Computed values

Formula  Symmetry  System  observed  Theory  Remark  Theoretical VBM–CBM gap [eV]
LaLuAl2O6  No. 164  -  -  DD-RSH-CAM  -  6.42
L21 MnNi2Sb  -  +1% [001] uniaxial strain  -  DFT-PBEsol  -  0.00
Ca2Pd6Ga  No. 12  -  -  DFT-PBEsol  -  0.00
Ta2TiSi3C6  No. 156  (11-20) plane strained biaxially by +3%, remaining dimensions unchanged  -  DFT-HSE06  -  0.00
CAl4Cl6O  No. 160  -  -  DD-PBE0  -  4.23
zinc blende ZnPo  -  -  -  B3LYP  -  0.51
PdAuGa2  P4/mmm  -  -  DFT-HSE06  -  0.00
RbCuMnTe2  No. 119  +2.4% strain along the [001] axis, no transverse cell relaxation  -  SCAN+rVV10  -  0.65
Li2CdSTe  No. 156  (0001) plane strained biaxially by +4.5%, remaining dimensions unchanged  -  DD-RSH-CAM  -  2.60
HfCrRuAl  F-43m  +1.6% biaxial strain in the (111) plane  -  WC  -  0.00
RuN3O3Cl  No. 186  -  -  r2SCAN+D3(BJ)  -  1.34
CsInSe2  No. 15  -  CsInSe2 (phase not stated): band gap 2.81 eV  DFT-HSE06  -  2.97
Co2Cu5Ni5  No. 12  -  -  optPBE-vdW  -  0.00
Sr2CuNiO3Se  No. 129  -  -  DFT-HSE06  -  0.00
Re5Ga  Cmmm  -  -  DFT-HSE06  -  0.00
W3ZrS8  No. 187  -  -  BEEF-vdW  -  0.00
RhMnNi2Se8  No. 12  -  -  PBEsol+DMFT  not the ground state  0.00
cubic perovskite SrFeO3  No. 221  -  SrFeO3 (Pm-3m): band gap 0.0 eV (film, ellipsometry)  rSCAN  -  0.00
In3N2As  No. 119  -  -  r2SCAN-L  -  0.00
C4H5BrClN3  No. 2  biaxially strained by +4.5% in the (001) plane  -  DFT (LDA)  -  2.44
Ti2S3  R-3  -1.5% uniaxial strain along [11-20]  -  DFT-HSE06  -  0.00
SnC  R3m  -  -  r2SCAN50  -  4.28
Mg2Sc6O  No. 225  biaxially strained by -4.5% in the (110) plane  -  DFT-HSE06  -  0.00
CsGeSbI6  No. 149  -  -  DFT-PBEsol  -  2.30